| Crystal | Symmetry | Case | Method | Remark | Result | measured |
|---|---|---|---|---|---|---|
| Y2Mn3P4 | P-3m1 | - | r2SCAN+rVV10 | - | density ρ 4.29 g/cm^3; energy relative to the most stable decomposition products 83 meV/atom; energy of cohesion 4.78 eV per atom; DOS at the Fermi level 0.03 per eV per atom | - |
| fergusonite LuNbO4 | - | - | r²SCAN | - | elastic shear modulus 65 GPa; Young's modulus E 172 GPa | - |
| LiCa2CuSeS2 | R3m | - | r²SCAN | - | B_0 61 GPa | - |
| gamma′-Fe3PtN | - | (110) facet | r²SCAN | - | surface energy per unit area 2.0 J/m^2 | - |
| YPt4In | F-43m | compare: mixture | GGA-PBEsol | - | PBEsol equilibrium volume 17.87 Å^3/atom; energy of formation ΔE_f (GGA-PBEsol) -0.803 eV per atom | - |
| VO2F | P1 | - | r²SCAN | - | V/N 12 Å^3/atom | - |
| Mn4IrTe5 | P63/mmc | - | r²SCAN | the magnetic order is undecided | net magnetization 0.0 μB per atom | - |
| Sr2Y2CP2 | P4mm | - | r²SCAN | - | V/N 29 Å^3/atom | - |
| (C6H16O3N2)Cl2·H2O | P1 | - | diffusion Monte Carlo on cohesion (with LDA's fixed nodes) | - | DMC atomization energy per atom 4.07 eV per atom | - |
| Y2Cr3Sn5 | Imma | - | r²SCAN | - | V/N 23 Å^3/atom | - |
| Ba3MgO4 | P4/nmm | - | r²SCAN | - | density ρ 5.70 g/cm^3; energy relative to the most stable decomposition products 18 meV/atom; energy of cohesion 5.19 eV per atom | - |
| Cd2Nb2O6F | Fd-3m | - | r²SCAN | - | density ρ 6.08 g/cm^3; energy relative to the most stable decomposition products 114 meV/atom; energy of cohesion 5.35 eV per atom; DOS at the Fermi level 0.07 per eV per atom | - |
| FeO | Pnma | - | r2SCAN+U | - | V/N 12 Å^3/atom | FeO (R-3m): volume = 10.07 Å³/atom (8 K, diffraction) |
| BaTa3Zn5 | P-3m1 | - | r²SCAN | - | V/N 21 Å^3/atom | - |
| PbTaS2 | P63/mmc | - | r2SCAN+rVV10 | - | V/N 22 Å^3/atom | - |
| SrZr2O5 | Cmcm | - | r²SCAN | - | density ρ 4.66 g/cm^3; energy relative to the most stable decomposition products 116 meV/atom; energy of cohesion 6.96 eV per atom | - |
| Ni2PtO4 | Imma | - | r2SCAN+U | - | largest local moment 1.67 μB; μ_0M_s 0.00 T; energy change from FM to the most stable non-FM ordering -30 meV per magnetic atom | - |
| CaVO3F | Pcca | - | r²SCAN | - | V/N 12 Å^3/atom | - |
| FeBeSi | Pnma | temperature: 300 | Boltzmann equation in PET-MAD, on a structure that the potential relaxed and DFT didn't | - | MLIP-BTE fraction of phonon thermal conductivity arising from intermode tunneling at 300 K 2.00 %; τ_4ph⁻¹/τ_tot⁻¹ for heat-carrying phonons at T = 300 K (machine-learned potential, Boltzmann equation) 4.0 %; Λ_50 at 300 K (phonon BTE, MLIP) 30.2 nm; lattice thermal conductivity along the a axis at 300 K from the Boltzmann transport equation with a machine learning interatomic potential 23.32 W/(m·K); κ_L along b at 300 K (BTE, MLIP) 27.56 W/(m·K); lattice thermal conductivity κ_L in the c direction at 300 K from the phonon BTE with a machine learning interatomic potential 28.65 W/(m·K) | - |
| Tm2FeC4 | Ibam | - | r²SCAN | - | formation energy from the elements -0.4 eV per atom | - |
| SiTe | Cmc21 | - | r2SCAN+rVV10 | - | net magnetization 0.0 μB per atom | - |
| Pt2ScInTe5 | I4/mcm | - | r2SCAN+rVV10 | - | calculated band gap 0.0 eV | - |
| CrN | P-6m2 | (11-22) facet | r²SCAN | - | WF 3.7 eV | - |
| Cu3TaSe3S | R3m | - | HSE | - | calculated band gap 2.5 eV | - |
| ZnNiSb2O5 | P-1 | - | r2SCAN+U+rVV10 | - | formation energy from the elements -1.4 eV per atom | - |
| Rb3K11(Se3)(PO4)4 | P1 | - | HSE | - | calculated band gap 1.9 eV | - |
| In2CrO3 | P21/c | - | r2SCAN+U | - | largest local moment 2.38 μB; energy change from FM to the most stable non-FM ordering -29 meV per magnetic atom | - |
| K2P7I11 | P1 | - | r2SCAN+rVV10 | - | V/N 39 Å^3/atom | - |
| Hf3WN6 | Ia-3 | - | r2SCANh | - | calculated band gap 1.9 eV | - |
| La2SbO5 | P-1 | - | r2SCAN+rVV10 | - | formation energy from the elements -3.0 eV per atom | - |
| OsReCN3 | P21 | - | r²SCAN | - | net magnetization 0.0 μB per atom | - |
| TiTe | P4/nmm | - | r²SCAN | - | formation energy from the elements -0.8 eV per atom | - |